Simulation summary

Within PBE, Fe2GaB2 (Cmmm, #65) is found to have a total magnetic moment per atom of 0.5 Bohr magnetons per atom.

Sn3CuO4 (P4mm) was studied in PBE+D3(BJ), where its total magnetic moment per atom equals 0.1 Bohr magnetons per atom.

Mn5Co3N2 (Pmm2, #25) (under +1.2% shear between [010] and [100]) was studied in AM05 (remark: doubtful), where its total magnetic moment per atom equals 0.7 Bohr magnetons per atom.

rutile-type iron(II) fluoride (+2% biaxial strain parallel to (001)) was studied in PBE+D2, where its total magnetic moment per atom equals 0.0 Bohr magnetons per atom. As measured, FeF2 (amorphous) has a saturation moment per atom of 1.3 μB (film, approximate; saturated at high field, below 21 K, magnetization).

Fe2CoNi (P2/m, #10) was studied in PBEsol, where its total magnetic moment per atom equals 1.9 Bohr magnetons per atom.

Within PBE, MnZrO3 (R3c, #161) (-2% biaxial strain parallel to (0001)) is found to have a total magnetic moment per atom of 0.0 Bohr magnetons per atom.

Within r2SCAN, CrMnTe2 (Imm2, #44) is found to have a total magnetic moment per atom of 2.1 Bohr magnetons per atom.

CrCl3 (R-3) (on the lattice of CrBr3) was studied in rVV10, where its total magnetic moment per atom equals 0.8 Bohr magnetons per atom. When unstrained CrCl3 (rhombohedral low-temperature phase, R-3) is measured, the saturation moment per atom is 0.75 μB (in a saturating field, 2 K, magnetization).

Within r2SCAN, Sr2NiAsO6 (Fm-3m, #225) is found to have a total magnetic moment per atom of 0.0 Bohr magnetons per atom.

Within PBE, Sc3Mn3Sn2 (P-6m2, #187) is found to have a total magnetic moment per atom of 1.0 Bohr magnetons per atom.

Sr2TiRuO6 (P4/mmm, #123) (at p = 10 GPa) was studied in r2SCAN, where its total magnetic moment per atom equals 0.2 Bohr magnetons per atom.

Within PBEsol+U, GdPt3 (Pm-3m, #221) is found to have a total magnetic moment per atom of 1.8 Bohr magnetons per atom.

Within r2SCAN, hexagonal DyH3O3 (P63/m) is found to have a total magnetic moment per atom of 0.7 Bohr magnetons per atom. Experiment gives DyH3O3 (P63/m) a net moment of 1.37 μB/atom (along c, by magnetisation measurements, on a single crystal).

Within PBEsol, MoCo2 (Fd-3m) (-1.2% biaxial strain in the (001) plane) is found to have a total magnetic moment per atom of 0.4 Bohr magnetons per atom.

Within PBEsol, CrRuCuGa (P4mm, #99) (at p = 12 GPa) is found to have a total magnetic moment per atom of 0.0 Bohr magnetons per atom.

Bi2RuScO6 (R3, #146) was studied in LDA, where its total magnetic moment per atom equals 0.1 Bohr magnetons per atom.

Within HSE06, Fe2AsBr (P3m1, #156) (at p = 4 GPa) is found to have a total magnetic moment per atom of 0.1 Bohr magnetons per atom.

RuRhCo2 (Cm, #8) (+2% biaxial strain parallel to (010)) was studied in TPSS, where its total magnetic moment per atom equals 0.9 Bohr magnetons per atom.

Within rVV10, SnReS3Se (P3m1, #156) (at p = 1 GPa) is found to have a total magnetic moment per atom of 0.1 Bohr magnetons per atom.

Within r2SCAN, tetrataenite (NiFe) (-3% biaxial strain parallel to (001)) is found to have a total magnetic moment per atom of 1.7 Bohr magnetons per atom. Experiment gives unstrained NiFe (alloy, Fm-3m) a saturation moment per atom of 1.64 μB (magnetic induction).

Ni2Si2O7 (C2/m, #12) was studied in r2SCAN, where its total magnetic moment per atom equals 0.2 Bohr magnetons per atom.

Cr4V2Si5 (Ibam, #72) was studied in PBE, where its total magnetic moment per atom equals 0.2 Bohr magnetons per atom.

LiMnO2 (lithium manganese(III) oxide) (P2/c, #13) (at p = 6 GPa) was studied in PBE+U, where its total magnetic moment per atom equals 0.0 Bohr magnetons per atom.

Within r2SCAN, TiIrBr6 (C2, #5) is found to have a total magnetic moment per atom of 0.1 Bohr magnetons per atom.

Ru2FeSn (Fm-3m, #225) (+1.2% biaxial strain parallel to (001)) was studied in LDA, where its total magnetic moment per atom equals 1.0 Bohr magnetons per atom. In the lab, unstrained Ru2FeSn (Heusler, Fm-3m) shows a saturation moment per atom of 0.825 μB (77 K, in a field of 7 kOe).

CoSBr (Pmmn, #59) was studied in PBE, where its total magnetic moment per atom equals 0.0 Bohr magnetons per atom.

Ta4Cr3Mn5 (P-6m2, #187) was studied in PBE, where its total magnetic moment per atom equals 0.4 Bohr magnetons per atom.

Within PBE, CoPtCu2 (P2/m, #10) (lattice parameters set to CoPtNi2 values) is found to have a total magnetic moment per atom of 0.4 Bohr magnetons per atom.

Within PBEsol, 3C-barium ruthenate is found to have a total magnetic moment per atom of 0.3 Bohr magnetons per atom. Measurements on it find a saturation moment per atom of 0.16 μB (3C cubic perovskite).

pyrophanite (TiMnO3) (R-3) was studied in PBE (remark: not the ground state), where its total magnetic moment per atom equals 1.0 Bohr magnetons per atom.

Within PBEsol, HfVSe4 (P2/m) is found to have a total magnetic moment per atom of 0.2 Bohr magnetons per atom.

Within LDA, Li2IrO3 (lithium iridate) (C2/m, #12) is found to have a total magnetic moment per atom of 0.2 Bohr magnetons per atom.